DFT results

α-AlH₃, under 1.5 GPa
functional: WC
computed min. direct gap: 2.476 eV
experiment: AlH3 (R-3c) at ambient pressure: optical gap = 3.72 eV (powder, UV-vis diffuse reflectance absorption edge)

tetragonal SnZnO₂ in P4mm, no. 99
functional: optB88-vdW
enthalpy of formation: -1.4 eV/atom

BiAsSe₂Te, two-dimensional crystal, in the unit cell of BiSbSe₂Te
functional: PBEsol
electron affinity χ: 5.3 eV

Sr2ZrNbO6 in P4/mmm
functional: PBEsol
density of states within about 0.2 eV of the Fermi energy: 0.205 states/eV per atom

In₃Al₂GaSe₆, two-dimensional crystal
functional: LDA
remark: doubtful
electron affinity χ: 4.9 eV

rhombohedral ordered Sn₀.₂Si₀.₈C in R3m, no. 160, +1% isotropic strain within the (0001) plane
functional: SevenNet-l3i5 (machine-learned potential)
cell volume per atom: 12 Å³ per atom

In2CTe in R-3m, at 1 GPa
functional: PBE
density of states within about 0.2 eV of the Fermi energy: 0.337 states/eV per atom
mean carrier speed at the Fermi energy: 7.971 10⁵ m/s

MoReS4 in Pmma, +3% uniaxial strain along [010]
functional: LDA
remark: doubtful
density of states within about 0.4 eV of the Fermi energy: 0.458 states/eV per atom